{"formula": "hexagonal GeSb4Te7", "sg": "P-3m1", "case": "-0.8% biaxial strain in the (0001) plane", "xc": "rVV10", "lattice constant a [Å]": 4.343, "cell parameter along the c axis [Å]": 24.15, "mass density [g cm⁻³]": 6.116, "average nearest-neighbor distance [Å]": 3.064, "shortest Sb–X distance (X in the first shell) [Å]": 3.048, "maximum distance from Sb to its first-shell neighbors [Å]": 3.241, "experiment": "unstrained GeSb4Te7 (hexagonal, P-3m1): a = 4.21, c = 23.65 Å; unstrained GeSb4Te7 (trigonal, P-3m1): density = 6.503 g/cm³ (calculated from lattice parameters)"}
{"formula": "orthorhombic PbAu2P2", "sg": "#63", "case": "-0.75% biaxial strain in the (010) plane", "xc": "DFT (PBE)", "lattice constant a [Å]": 3.292, "lattice parameter b [Å]": 11.58, "cell parameter along the c axis [Å]": 11.25, "mass density [g cm⁻³]": 10.28, "average nearest-neighbor distance [Å]": 2.418, "shortest P–X distance (X in the first shell) [Å]": 2.223, "experiment": "PbAu2P2 (Cmcm): a = 3.236, b = 11.371, c = 11.218 Å (diffraction, on the paper's own axes)"}
{"formula": "Cs2PbCdCl6", "sg": "P4/mmm", "xc": "DFT (PBEsol)", "lattice constant a [Å]": 5.474, "cell parameter along the c axis [Å]": 10.69, "mass density [g cm⁻³]": 4.138, "average nearest-neighbor distance [Å]": 2.859}
{"formula": "CdGeI6", "case": "2D slab", "xc": "DFT (PBEsol)", "lattice constant a [Å]": 7.104, "average nearest-neighbor distance [Å]": 2.778, "out-of-plane distance between the outermost atoms [Å]": 3.273}